Simulation summary

Formula, Space group, Case, Functional, Remark, Result, lab value
ScHg2SbO6, Fm-3m, -, MACE-MPA-0 (machine-learned potential), -, volume 13.3 Å³ per atom, -
MgS, F-43m, -, PBE+D3, without LO-TO splitting, highest zone-center phonon frequency 337 cm⁻¹, MgS (Fm-3m): highest zone-centre phonon 240 cm⁻¹ (infrared spectroscopy)
Si7Ge4Sn3, #8, "(010) biaxial strain, ε = +1.2%", DFT-PBE, -, lattice constant a 18.11 Å; lattice constant b 4.073 Å; lattice constant c 10.16 Å; density 4.040 g/cm³; mean distance to the nearest neighbour 2.465 Å; shortest distance from Sn to its first shell of neighbours 2.584 Å, -
NiPt, #166, -, AM05, -, formation energy -0.03 eV per atom, "NiPt (P4/mmm): formation enthalpy -19 kJ/mol (298 K, calorimetry)"
ordered W0.75Mo0.25O3, #25, uniaxial [001] strain of -1.5%, DFT-PBEsol, -, volume 13.8 Å³ per atom, -
ordered Hf0.5Zr0.5Se2, -, "nanosheet, uniaxial ε = -3% along the shortest lattice translation", DFT (LDA), -, electron affinity 5.43 eV, -
Sc3GaO6, #148, -, DFT (LDA), -, density 4.616 g/cm³; mean distance to the nearest neighbour 1.994 Å; lattice constant a 5.202 Å; lattice constant c 27.69 Å, -
ordered Cd0.5Zn0.5S, #115, uniaxial [100] strain of -1.5%, DFT-PBE, -, volume 22.8 Å³ per atom, -